Computed values

1. wurtzite ZnTe, ε_biax = -3.6% in the (0001) plane: PET-MAD-S 1.6 (machine-learned potential) average κ_L at 300 K 27.92 W/(m·K), κ_L (⊥ c, 300 K) 27.34 W/(m·K), c-axis phonon thermal conductivity κ_ph at T = 300 K 29.08 W/(m·K), κ_l,avg (300 K, no isotope scattering) 29.50 W/(m·K); vs experiment: unstrained ZnTe (F-43m): thermal conductivity = 0.18 W/(cm K) (300 K, lattice part)
2. LaSe [Fm-3m], in the LaS lattice: DFT-PBEsol bulk modulus K 124 GPa; vs experiment: unstrained LaSe (Fm-3m): bulk modulus = 74 GPa
3. InBPSb [R3m], ε_biax = +3% in the (0001) plane: DFT-PBEsol lattice parameter a 4.016 angstrom, cell length c 19.35 angstrom, ρ_calc 5.131 g/cc, mean nearest-neighbour distance 2.211 angstrom, minimum first-shell coordination distance d_min of P 1.952 angstrom, longest P–neighbour distance in the first coordination sphere 1.952 angstrom
4. rock-salt NaBr, at a pressure of 2 GPa: DFT-PBEsol (remark: without LO-TO splitting) highest optical phonon frequency at Γ 168 cm-1; vs experiment: NaBr (Fm-3m): highest zone-centre phonon = 135 cm⁻¹ (film, far-infrared transmission)
5. B2 LiMg [Pm-3m]: LAK atomic volume 20.3 Å³ per atom
6. zinc-blende InP [F-43m]: DFT-PBE atomic volume 26.7 Å³ per atom; vs experiment: volume = 25.27 Å³/atom (diffraction)
7. ceria (CeO2), ε_biax = +2% in the (001) plane: LAK theoretical band-gap energy 1.97 eV; vs experiment: unstrained CeO2 (Fm-3m): band gap = 3.2 eV (bulk)
8. VZr2N3 [P-3m1]: DFT-PBEsol (remark: doubtful) atomic volume 10.7 Å³ per atom
9. HfTaC2 [P4/mmm]: DFT-PBEsol bulk modulus K 300 GPa
10. Al3PAs2 [P3m1], +1% biaxial strain in the (10-10) plane: DFT (LDA) electron effective mass m* 0.33 mₑ
11. Li2AlZn [F-43m], 1 + 1 superlattice: DFT-PBEsol atomic volume 14.5 Å³ per atom
12. cuprite (Cu2O), ε_biax = -0.5% in the (001) plane: DFT-PBEsol atomic volume 12.6 Å³ per atom; vs experiment: unstrained Cu2O (Pn-3m): volume = 12.96 Å³/atom (diffraction)